Comparing methods with experiment: direct gap

CaTiO3 (Pnma). Calculations give 2.50 eV with GGA-PBE and 2.40 eV with LDA. In the lab it is 3.5 eV (smallest direct gap, orthorhombic perovskite, Gamma-Gamma, approximate).

open-framework Si (Si24) (Cmcm). Calculations give 0.78 eV with r²SCAN, 1.12 eV with HSE and 1.20 eV with mBJ. In the lab it is 1.51 eV (smallest direct gap, single crystal, optical absorption) and 1.39 eV (smallest direct gap, powder, optical absorption edge).

tetragonal BiOBr. Calculations give 2.84 eV with r²SCAN, 3.67 eV with GW (G₀W₀@LDA) and 2.36 eV with GGA-PBEsol. Measurements give 3.0 eV (smallest direct gap, 293 K, optical absorption).

rock-salt BaS (Fm-3m). Calculations give 2.69 eV with r²SCAN, 2.13 eV with GGA-PBEsol and 2.33 eV with GGA-PBE. In the lab it is 3.94 eV (smallest direct gap, NaCl type, single crystal, 2 K, direct gap at X point).